CuAg5As2S8 (C2) by r2SCAN -> mean atomic volume 21.7 A^3/atom
CaLaGdCu6 (P6/mmm) by PBEsol -> E_f -0.13 eV/atom
Co2Cu4Al (R3m) by r2SCAN (remark: doubtful) -> E_f 0.01 eV/atom
Sr2RuAlO6 (Fm-3m) by MACE-MPA-0 (machine-learned potential) (remark: not the ground state) -> lowest Γ-point phonon frequency excluding acoustic modes (imaginary reported as negative) -32.67 cm-1
Ag8In2Sb (C2/m) by PBEsol -> N(E) within ~0.4 eV of EF 0.262 states/eV per atom
InNi2Al (P4/mmm) by PBEsol -> N(E) within ~0.2 eV of EF 0.450 states/eV per atom, mean carrier speed at the Fermi energy 6.374 10⁵ m/s, modulus of rigidity (Hill average) 60.40 GPa, aggregate Young's modulus Y (VRH) 159.9 GPa, elastic modulus C11 200.0 GPa, elastic modulus C12 132.0 GPa
Cr5Si (P-3m1), on the lattice of Fe5Si by r2SCAN -> calculated band-gap energy 0.00 eV
H8Ni3P2O12 (P21/c) by r2SCAN -> E_f -1.51 eV/atom
MgAuAg (I4mm) by PBEsol -> E_f -0.34 eV/atom
CoNi4Al5 (P3m1), at 2 GPa by PBEsol -> volumetric strain -1.365 %
USnS (P4/nmm) by rVV10 -> mean atomic volume 23.7 A^3/atom
Li8Sn (I4/mmm) by PET-OMAD-S (machine-learned potential) -> mean atomic volume 18.8 A^3/atom
BiBr3 (P21/c), +0.5% uniaxial strain along [010] by PET-OMat-S+D3(BJ) (machine-learned potential) -> mean atomic volume 35.5 A^3/atom [experiment: unstrained BiBr3 (C2/m): volume = 36.37 Å³/atom (diffraction)]
Mg2Ga2S5 (P-3m1), -1% biaxial strain in the (0001) plane by r2SCAN+D3(BJ) -> mean atomic volume 19.5 A^3/atom
Cr2TaMoC4 (Pmm2) by HSE06 -> calculated band-gap energy 0.00 eV
Sn5SSe8Te (P3m1) by rev-vdW-DF2 -> mean atomic volume 26.5 A^3/atom
U2Ir2In (P4/mbm) by HSE06 (remark: doubtful: it includes the strain energy of another functional's geometry) -> E_f -0.80 eV/atom
ScBiSe3 (P21/m) by MGGAC -> electron effective mass m* 0.78 m_0
CoPtNi3Al5 (I4mm), -3% biaxial strain in the (001) plane by r2SCAN -> N(E) within ~0.4 eV of EF 0.441 states/eV per atom, E_strained − E_unstrained 11.01 meV per atom, mean in-plane stress σ∥ (positive = tensile) -4.660 GPa
HfTiAsP (P63mc) by PBEsol -> mean atomic volume 17.0 A^3/atom
BaLa2Ir (R-3m), -0.5% biaxial strain in the (0001) plane by PBEsol -> N(E) within ~0.2 eV of EF 0.917 states/eV per atom, E_strained − E_unstrained 0.325 meV per atom, mean in-plane stress σ∥ (positive = tensile) -0.311 GPa
β-TeO2, at 2 GPa by vdW-DF2 -> harmonic average of the effective mass of holes over crystal directions 0.980 m_0
V8CrTa (C2/m) by HSE06 -> calculated band-gap energy 0.00 eV
BaHgAsF (P4/nmm), at 3 GPa by HSE06 -> mean atomic volume 22.2 A^3/atom
La2Cu2AlInGa4 (Pmm2), +0.75% biaxial strain in the (100) plane by HSE06 -> calculated band-gap energy 0.00 eV
SrPtMnGe2 (I-4m2) by LDA (remark: doubtful) -> magnetocrystalline anisotropy energy (positive for an easy axis) -0.082 meV per atom, magnetocrystalline anisotropy energy per unit volume (positive values favor an easy axis) -0.727 MJ/m³, orbital moment m_orb of the most strongly magnetic element -0.017 μ_B
Zr3As4 (I-43d) by LDA -> E_f -1.03 eV/atom
TaMoCo3Cu (R3m) by PBEsol+DMFT -> maximum instantaneous local moment of a d shell 1.832 μ_B
CaCuAuSn2 (P1) by PBEsol -> mean atomic volume 22.4 A^3/atom
Ba2LaSbO6 (R-3), -1.5% biaxial strain in the (0001) plane, other dimensions held by PBEsol -> electron effective mass m* 0.64 m_0
SbSeI (Pnma), +1.5% biaxial strain in the (001) plane by r2SCAN+D3(BJ) -> E_strained − E_unstrained 1.695 meV per atom, mean in-plane stress σ∥ (positive = tensile) 0.574 GPa
Fe4CoSn4 (I4/m) by MACE-MPA-0 (machine-learned potential) -> compression modulus 57 GPa